formula  space group  system  theory  remark  result  experiment
Ti3NbB4  R-3m  -  PET-OMat-S (machine-learned potential)  -  shear modulus (Hill average) 52.61 GPa; Young's modulus (Hill average) 144.0 GPa; elastic constant C11 256.7 GPa; elastic constant C12 119.9 GPa; elastic constant C13 172.0 GPa; elastic constant C33 198.4 GPa  -
ZrGeO4 (zirconium orthogermanate)  #125  +1% isotropic strain within the (001) plane  HSE06  -  volume 10.4 Å³ per atom  unstrained ZrGeO4 (I41/a): volume = 10.41 Å³/atom (diffraction)
Nb4W5  #164  -  HSE06  -  volume 16.6 Å³ per atom  -
Sb4Sc2Zn  #115  -1.6% isotropic strain within the (001) plane  r2SCAN  doubtful: the k-mesh, or the interpolation on it, may be too coarse  density of states within about 0.2 eV of the Fermi level 0.273 states/eV per atom  -